Computed values

CoGa2S4 (I-4) was studied in HSE06, where its maximum site-projected spin moment equals 2.588 μ_B.
Within LDA, Al3ScInN5 (R3m) (under uniaxial strain of +2.4% in the [0001] direction) is found to have a volume per atom of 12.1 Å³/atom.
Within r2SCAN, ordered Mg0.75Zn0.25O (Cmmm) is found to have an E_f of -2.67 eV/atom.
MgRuO4 (Pnc2) (-0.8% biaxial strain in the (001) plane) was studied in r2SCAN-L, where its volume per atom equals 10.5 Å³/atom.
Within r2SCAN+SOC, ZrCu3S4 (P-43m) is found to have a volume per atom of 21.3 Å³/atom.
Within HSE06, B19 PtMo (strained +3.6% in shear between [010] and [001]) is found to have a computed energy band gap of 0.00 eV.
Sr2PtCu3 (R-3m) was studied in HSE06, where its K_0 equals 63 GPa.
Rb4H4TeS3 (P1) (in the K4H4TeS3 lattice) was studied in HSE06, where its computed min. direct gap equals 2.206 eV.
Within HSEsol, In2GaTe2Se (P-3m1) (+1.5% biaxial strain in the (11-20) plane) is found to have a volume per atom of 26.1 Å³/atom.
Within r2SCAN, ZnLi2SiS4 (Pmn21) is found to have a volume per atom of 19.3 Å³/atom.
TiSnTaSe6 (P3m1) was studied in r2SCAN+D3(BJ) (remark: without LO-TO splitting), where its highest-frequency Γ mode without LO–TO splitting equals 301 cm-1.
Al2ZnCuAu2Sc2 (P-4m2) was studied in PET-MAD-S 1.6 (machine-learned potential), where its volume per atom equals 16.6 Å³/atom.
Within PET-MAD-S 1.6 (machine-learned potential), Tl2YLaTe3S (Pm) is found to have a volume per atom of 35.1 Å³/atom.
Within HSE06, In3Al3Fe4Mn2 (I4/mmm) (remark: doubtful: it relaxed to a cell whose proportions differ from the given one's by over 8%) is found to have a computed energy band gap of 0.00 eV.
AuMoTi2 (Fm-3m) was studied in HSE06, where its min. optical phonon freq. at Γ (imag. as negative) equals 165.1 cm-1.
Ga3AlS4F4 (P3m1) was studied in PET-MAD-S 1.6+D3(BJ) (machine-learned potential), where its K_0 equals 38 GPa.
Al2RuTi (P-6m2) was studied in PBEsol, where its K_0 equals 147 GPa.
Zn5S2SeTe2 (Cm) ((001) in-plane biaxial strain of -1%) was studied in HSE06, where its maximum first-shell Zn–neighbour separation r_max equals 2.644 Å and its out-of-plane strain normal to (001) equals 0.941 %.
Within PBEsol, NaNCO (Cmcm) is found to have a min. optical phonon freq. at Γ (imag. as negative) of 80.86 cm-1, a one-third of the trace of the high-frequency dielectric tensor of 2.379 and a long-wavelength index of refraction (isotropic average) of 1.542.
Within r2SCAN, Al2Ga3N4Sb (Cm) is found to have a volume per atom of 13.4 Å³/atom.
Within HSE06, ordered Sn0.5Ge0.5Se2 (C2) (under uniaxial strain of -2% in the [100] direction) is found to have a computed energy band gap of 2.44 eV.
InPd3 (Pm-3m) was studied in r2SCAN, where its DOS near E_F (about ±0.2 eV) equals 0.731 states/eV per atom and its average v_F equals 3.844 10⁵ m/s.
BiCa2Sb2 (Immm) ((100) in-plane biaxial strain of +1.2%) was studied in PBEsol, where its min. optical phonon freq. at Γ (imag. as negative) equals 48.62 cm-1.
Within r2SCAN, BaCaMg4Sb2Bi2 (Cm) is found to have a mean bond length at the Ba site for 6-fold coordination of 3.471 Å and a mean bond length at the Ca site for 6-fold coordination of 3.398 Å.
InB3N4 (Cm) was studied in PBEsol (remark: doubtful: two programs disagree under PBEsol), where its m_h* (harmonic average over directions) equals 0.613 m₀.
Within LDA, PdPt4MgSb (P4/mmm) is found to have a DOS near E_F (about ±0.2 eV) of 0.369 states/eV per atom.
SnPbK2P2 (P3m1) was studied in r2SCAN, where its m_h* (harmonic average over directions) equals 0.465 m₀.
Within PBEsol, Al5Nb (P6322) is found to have a volume per atom of 16.0 Å³/atom.
dicalcium nitride hydride (P-3m1) was studied in DD-r2SCANH, where its computed energy band gap equals 3.04 eV.
Sc2Bi2STe5 (R3m) was studied in rVV10, where its electron effective mass equals 0.51 m₀.
In experiments on Zn2Ti (P63/mmc), the volume is 15.19 Å³/atom (diffraction). Zn2Ti (P-3m1) was studied in PBEsol, where its volume per atom equals 14.4 Å³/atom.
Within vdW-DF-cx, VNb3 (Fm-3m) (on the lattice of TiNb3) is found to have a DOS near E_F (about ±0.2 eV) of 1.642 states/eV per atom and an average v_F of 4.301 10⁵ m/s.